Formula	Symmetry	System	Functional	Remark	Result	expt.
rhombohedral Bi	R3̄m	-1.5% biaxial strain in the (0001) plane	PET-OMat-S (machine-learned potential)	-	mean atomic volume 36.1 Å^3/atom	unstrained Bi (R-3m): volume = 35.07 Å³/atom (78 K, diffraction)
wurtzite ZnO	P6₃mc	-	DFT-LDA	-	calculated minimum direct band gap 0.805 eV	band gap = 3.37 eV (powder, 10 K, photoluminescence)
MnSrSO₂	P4/mmm	-	DFT-LDA	-	mean atomic volume 13.3 Å^3/atom	-
SnGe	F4̄3m	-	r2SCAN meta-GGA	-	mean atomic volume 28.8 Å^3/atom	-
CsCl-type AlFe	-	+1% uniaxial strain along [001]	DFT-LDA	-	magnetization M 0.33 Bohr magnetons per atom	-
PbCs₂O₃	Cmcm	-	GGA-PBEsol	-	length of lattice vector a 11.26 Å; cell length b 7.745 Å; c-axis length 6.072 Å; theoretical density 6.534 g/cc; nearest-neighbor distance averaged over all atoms 2.380 Å	-
W₂NbTaSe₈	Pmm2	-1.2% biaxial strain in the (010) plane	GFN1-xTB (tight binding)	-	mean atomic volume 18.1 Å^3/atom	-
LiBaH3	Pm-3m	-	GW (G0W0@PBEsol)	-	calculated minimum direct band gap 4.225 eV	-
Ag₂Sr	Imma	-	SevenNet-l3i5 (machine-learned potential)	-	mean atomic volume 26.6 Å^3/atom	volume = 25.57 Å³/atom (diffraction)
Ni₃CoHf₂Si₄	C222	-3% uniaxial strain along [100], other dimensions held	GGA-PBEsol	doubtful	E(ε) − E(0) 12.32 meV/atom	-
KAsO₂	R3̄m	-	GGA-PBE	-	formation energy per atom -1.02 eV per atom	-
MoCr₂O₉	P4/mmm	-	CHGNet 0.3.0 (machine-learned potential)	without LO-TO splitting	highest optical phonon frequency at Γ 684 1/cm	-
MnFe2Ni2	I4mm	-1% uniaxial strain along [001]	GGA-PBE	-	DOS within ~0.2 eV of EF 1.261 states/eV per atom; spin polarisation near the Fermi level 4.20 %; maximum local spin moment 2.339 Bohr magnetons; E(ε) − E(0) 0.686 meV/atom; uniaxial normal stress (compression negative) -1.800 GPa	-
WMoS₂Te₂	P6̄m2	-0.75% biaxial strain in the (0001) plane	MACE-MPA-0+D3(BJ) (machine-learned potential)	-	E(ε) − E(0) 1.243 meV/atom; average in-plane normal stress (+ tensile, − compressive) -1.303 GPa	-
Na₃F₂Cl	Immm	Immm order	GGA-PBE	-	calculated bandgap energy 4.82 eV	-
AgTaO3	R-3c	-	GGA-PBEsol	-	me* 0.45 m_e	-